First-principles data

## BaHgAsH in P4/nmm, -1.5% biaxial strain in the (001) plane
HSE03 results
remark: without LO-TO splitting
top optical phonon: 774 cm⁻¹

## BaCaLi2P2 in P-3m1, no. 164
r²SCAN results
hole mass (harmonic mean over directions): 0.277 m_e

## Sc2TeSe in P-6m2
SG4 results
energy of formation: -1.42 eV per atom

## 1T-HfS2 in P-3m1, +0.75% uniaxial strain along [11-20]
r2SCANh results
theoretical band gap: 1.91 eV
measured: unstrained HfS2 (1T octahedral layered, P-3m1): band gap 1.96 eV